Computed values

- Zr2CN (R-3m, no. 166): rSCAN V/N 12.5 Å³/atom
- A-type lanthanum sesquioxide: PBEsol V/N 16.0 Å³/atom [lab value: La2O3 (Ia-3): volume 18.62 Å³/atom (diffraction)]
- Ge4SSeTe2 (Pm, no. 6), -2.4% (001) biaxial strain: rev-vdW-DF2 V/N 24.2 Å³/atom
- NbTaLiNaO6 (R3, no. 146), -0.5% uniaxial strain parallel to [1-100]: PET-MAD-S 1.6 (machine-learned potential) V/N 11.3 Å³/atom
- BiAu2 (P6_3/mmc, no. 194): PET-OMAD-S (machine-learned potential) V/N 20.9 Å³/atom [lab value: BiAu2 (Fd-3m): volume 20.87 Å³/atom (diffraction)]
- ScAlN2 (P3m1): PBE V/N 12.6 Å³/atom
- AlMoN2 (P-3m1): PBE V/N 9.3 Å³/atom
- CoPd (R-3m), +2% uniaxial strain along [0001]: MEAM (force field) V/N 13.2 Å³/atom
- Ta2S5 (Pmm2, no. 25): PBEsol V/N 22.0 Å³/atom
- SnZrSe4 (P2/m, no. 10): LDA V/N 24.4 Å³/atom
- Co (cobalt metal) (Fm-3m, no. 225): PET-OMat-S (machine-learned potential) V/N 10.9 Å³/atom [lab value: volume 11.13 Å³/atom (diffraction)]
- Cd3Al2Sn3C2 (P-6m2), at 3 GPa: r2SCAN V/N 20.6 Å³/atom
- InGaZnO4 (R3m), -3.6% uniaxial strain along [0001]: PBEsol V/N 11.6 Å³/atom
- GaInSe3 (P6_3/mmc, no. 194): r2SCAN V/N 24.9 Å³/atom
- Ni2CoPtGe2Si2 (Pm, no. 6): rSCAN V/N 13.3 Å³/atom
- Ta2NaKO6 (P4/mmm, no. 123), -2.4% (110) biaxial strain: SevenNet-0 (machine-learned potential) V/N 12.5 Å³/atom
- AlCu2Ag (F-43m, no. 216): MACE-MPA-0 (machine-learned potential) V/N 14.1 Å³/atom
- Nb2C (niobium hemicarbide) (Pnma, no. 62), -0.8% uniaxial strain parallel to [010]: MACE-MPA-0 (machine-learned potential) V/N 14.0 Å³/atom
- Sb4SeTe5 (C2/m), -1% uniaxial strain along [100]: LDA V/N 29.9 Å³/atom
- ZnCd2Te3 (I-4m2, no. 119), -1% uniaxial strain parallel to [001]: PET-OMAD-S+D3(BJ) (machine-learned potential) V/N 30.8 Å³/atom
- KCsHCl (P4mm, no. 99): SevenNet-l3i5 (machine-learned potential) V/N 34.1 Å³/atom
- Ga3In2As5 (R3m, no. 160), +2% (0001) biaxial strain: PET-MAD-S 1.6 (machine-learned potential) V/N 25.8 Å³/atom
- Ti3GaN4 (P3m1): PBEsol V/N 11.8 Å³/atom
- HgZn3S2Te2 (P3m1), -1% biaxial strain in the (0001) plane: PET-MAD-S 1.6 (machine-learned potential) V/N 25.2 Å³/atom